Calculated properties

We ran DFT (r2SCAN) on zincblende indium antimonide (+2.4% uniaxial strain parallel to [110]) and found that its strain energy is 3.413 meV per atom and its applied uniaxial stress (σ > 0 for tension) is 1.323 GPa.
When ZnCdN4F4 (space group C2/m) is calculated with r2SCAN+D3(BJ), the Zn–neighbour distance averaged over the 6 closest atoms is 2.067 Å and the Cd–neighbour distance averaged over the 6 closest atoms is 2.241 Å.
Experiment gives CS2 (Cmce) a highest zone-centre phonon of 1530 cm⁻¹ (ATR infrared). We ran vdW-DF2 on CS2 (space group Pa-3) (remark: without LO-TO splitting) and found that its highest optical phonon frequency at Γ is 1467 cm⁻¹.
When Hf2GaC (space group R3m) is calculated with HSE03, the volume is 16 Å³/atom.
We ran hybrid DFT (HSE06) on La4In2O (space group I4/mmm) and found that its K_0 is 57 GPa.
When monoclinic SnSi4 (space group C2/m) (cell parameters taken from GeSi4) is calculated with hybrid DFT (HSE06), the computed lowest direct band-gap energy E_dir is 0.788 eV.
When Au2SnGeAs2 (space group P1) is calculated with DFT (r2SCAN), the volume is 24 Å³/atom.
We ran hybrid DFT (HSE06) on hexagonal RbGaPH (space group P6_3mc) (cell parameters taken from RbAlPH) and found that its computed band gap is 2.6 eV.
We ran DFT (r2SCAN) on TiNbRu3Al (space group Amm2) (remark: without LO-TO splitting) and found that its highest optical phonon frequency at Γ is 330 cm⁻¹.
In the lab, unstrained InSe (P63/mmc) shows a highest zone-centre phonon of 227 cm⁻¹ (micro-Raman at room temperature). We ran rVV10 on β-indium monoselenide (+0.5% uniaxial strain parallel to [11-20]) (remark: without LO-TO splitting) and found that its highest optical phonon frequency at Γ is 211 cm⁻¹.
When Hf2N2S (space group P-3m1) (+1.5% uniaxial strain along [0001]) is calculated with DFT-PBEsol, the strain energy is 2.117 meV per atom and the applied uniaxial stress (σ > 0 for tension) is 3.441 GPa.
When orthorhombic CdZn3S2Se2 (space group Cmm2) is calculated with AK13, the computed band gap is 2.8 eV.